Simulation summary

Task: estimate the DFT-LDA result for a (100) slab of Nb2Si [I4/mcm, No. 140] (12.3 Å film).
Answer: density of states within about 0.2 eV of the Fermi energy 0.902 states/eV per atom

Q: What does r2SCAN meta-GGA give for a (010) slab of Zr2Ti3C5 [Immm, No. 71] (8.9 Å film)?
A: The density of states within about 0.2 eV of the Fermi energy is 0.154 states/eV per atom.

Task: estimate the DFT (PBEsol) result for a (100) slab of BaAu2Ga2 [I4/mmm, No. 139] (4.5 Å film).
Answer: density of states within about 0.2 eV of the Fermi energy 0.688 states/eV per atom

Q: What does AM05 give for a (100) slab of Mg6AuGa [I4/mmm, No. 139] (9.8 Å film)?
A: The density of states within about 0.2 eV of the Fermi energy is 0.347 states/eV per atom.

Q: What does OFR2 give for a (100) slab of CaRuCoAs2 [I-4m2, No. 119] (7.9 Å film)?
A: The density of states within about 0.2 eV of the Fermi energy is 0.654 states/eV per atom.

Task: estimate the HSEsol result for a (11-20) slab of Pt2AuCu [P63/mmc, No. 194] (6.9 Å film) (remark: doubtful).
Answer: density of states within about 0.2 eV of the Fermi energy 0.276 states/eV per atom

Q: What does DFT (PBEsol) give for the (10-10) surface of Zr3IrNi2Zn3 [P-62m] (6.1 Å film)?
A: The density of states within about 0.2 eV of the Fermi energy is 1.080 states/eV per atom.

Q: What does DFT (PBEsol) give for a (110) slab of Rb4Hg2O [C2/m, No. 12] (12.3 Å film)?
A: The density of states within about 0.2 eV of the Fermi energy is 0.441 states/eV per atom.

Q: What does MGGAC give for a (100) slab of Zr2Co2Sn [P4/mbm, No. 127] (14.2 Å film)?
A: The density of states within about 0.2 eV of the Fermi energy is 0.693 states/eV per atom.

Task: estimate the WC result for a (110) slab of TiPdNiSn [F-43m, No. 216] (11.0 Å film).
Answer: density of states within about 0.2 eV of the Fermi energy 0.895 states/eV per atom

Q: What does DFT-LDA give for HfNiSi2 [P4/nmm, No. 129]?
A: The density of states within about 0.2 eV of the Fermi energy is 0.584 states/eV per atom.

Q: What does r2SCAN meta-GGA give for a (100)-oriented film of LaRhPdP2 (about 8 Å thick (on the ordered crystal's own axes))?
A: The density of states within about 0.2 eV of the Fermi energy is 0.548 states/eV per atom.

Task: estimate the HSEsol result for a (10-10) slab of Ti3Pd3Ge2Si [P-62m, No. 189] (11.3 Å film).
Answer: density of states within about 0.2 eV of the Fermi energy 0.438 states/eV per atom

Q: What does HSE06 hybrid DFT give for VMo2C2 [R-3m]?
A: The density of states within about 0.2 eV of the Fermi energy is 0.413 states/eV per atom.

Task: estimate the DFT-LDA result for a (110) slab of FeNiCu2 [P4mm, No. 99] (5.3 Å film).
Answer: density of states within about 0.2 eV of the Fermi energy 0.777 states/eV per atom, spin polarisation of the electronic states near the Fermi level -49.44 % and max. atomic spin moment m_s 2.982 μB

Task: estimate the HSE06 hybrid DFT result for the (100) surface of HfTi2Ga2 [P4/mbm] (7.2 Å film).
Answer: density of states within about 0.2 eV of the Fermi energy 0.754 states/eV per atom

Q: What does r2SCAN meta-GGA give for MnAuCuAl [F-43m, No. 216]?
A: The density of states within about 0.2 eV of the Fermi energy is 0.319 states/eV per atom, the average Fermi velocity is 8.276 10⁵ m/s, the spin polarisation of the electronic states near the Fermi level is -18.83 % and the max. atomic spin moment m_s is 3.900 μB.

Task: estimate the HSE06 hybrid DFT result for the (101) surface of Hf2MnB2 [P4/mbm] (8.7 Å film).
Answer: density of states within about 0.2 eV of the Fermi energy 0.274 states/eV per atom, spin polarisation of the electronic states near the Fermi level -1.95 % and max. atomic spin moment m_s 3.878 μB

Q: What does HSE06 hybrid DFT give for a (0001) slab of VPt3 [P63/mmc, No. 194] (4.5 Å film)?
A: The density of states within about 0.2 eV of the Fermi energy is 0.588 states/eV per atom, the spin polarisation of the electronic states near the Fermi level is -7.50 % and the max. atomic spin moment m_s is 1.993 μB.

Task: estimate the r2SCAN meta-GGA result for a (100)-oriented film of LaPdAuGe2 (about 9 Å thick (on the ordered crystal's own axes), with Ag for the outermost Au).
Answer: density of states within about 0.2 eV of the Fermi energy 0.546 states/eV per atom

Task: estimate the DFT (PBEsol) result for the (11-20) surface of V2Ru [P-3m1] (8.4 Å film).
Answer: density of states within about 0.2 eV of the Fermi energy 1.013 states/eV per atom

Q: What does DFT (PBEsol) give for the (100) surface of Co2N [Pnnm] (10.6 Å film) (remark: doubtful: the average over energy may be far from the value at the Fermi level itself, and can even change the other way)?
A: The density of states within about 0.2 eV of the Fermi energy is 1.011 states/eV per atom.

Q: What does DFT (PBEsol) give for a (100)-oriented film of Fe7Ni3 (about 13 Å thick ({110} on the underlying cubic axes), with Co for the outermost Fe)?
A: The density of states within about 0.2 eV of the Fermi energy is 1.137 states/eV per atom, the spin polarisation of the electronic states near the Fermi level is -34.47 % and the max. atomic spin moment m_s is 2.517 μB.

Task: estimate the r2SCAN meta-GGA result for UAsS [I4/mmm, No. 139].
Answer: density of states within about 0.2 eV of the Fermi energy 0.785 states/eV per atom, spin polarisation of the electronic states near the Fermi level 81.79 % and max. atomic spin moment m_s 2.396 μB
Measurements on UAsS (P4/nmm) find an ordered moment of 1.24 μB (for U, 4 K, neutron powder diffraction).

Q: What does HSE03+SOC give for a (100)-oriented film of Sc3SiN (about 9 Å thick (on the ordered crystal's own axes))?
A: The density of states within about 0.2 eV of the Fermi energy is 0.703 states/eV per atom.

Task: estimate the LDA+U result for GdRu2B2 [Fddd, No. 70].
Answer: density of states within about 0.2 eV of the Fermi energy 0.394 states/eV per atom, spin polarisation of the electronic states near the Fermi level 0.88 % and max. atomic spin moment m_s 6.911 μB

Q: What does DFT (PBEsol) give for a (010) slab of Ga5Ge [Cmmm, No. 65] (17.9 Å film)?
A: The density of states within about 0.2 eV of the Fermi energy is 0.408 states/eV per atom.

Q: What does HSE12 give for TiRh5Zn2 [I4/mmm, No. 139]?
A: The density of states within about 0.2 eV of the Fermi energy is 0.315 states/eV per atom.

Task: estimate the DFT (PBEsol) result for a (100) slab of Sr2InAs2 [Cmc21, No. 36] (6.5 Å film).
Answer: density of states within about 0.2 eV of the Fermi energy 0.306 states/eV per atom

Q: What does DFT (PBEsol) give for La5Cu4Zn [P4/mmm, No. 123]?
A: The density of states within about 0.2 eV of the Fermi energy is 1.060 states/eV per atom.

Q: What does DFT (PBEsol) give for a (100) slab of CrPd2Au6 [C2/m, No. 12] (11.5 Å film) (remark: not the ground state)?
A: The density of states within about 0.2 eV of the Fermi energy is 0.559 states/eV per atom, the spin polarisation of the electronic states near the Fermi level is 35.78 % and the max. atomic spin moment m_s is 3.417 μB.

Q: What does v2-sregTM give for a (11-20) slab of SrMgAuAg [R3m, No. 160] (14.0 Å film)?
A: The density of states within about 0.2 eV of the Fermi energy is 0.465 states/eV per atom.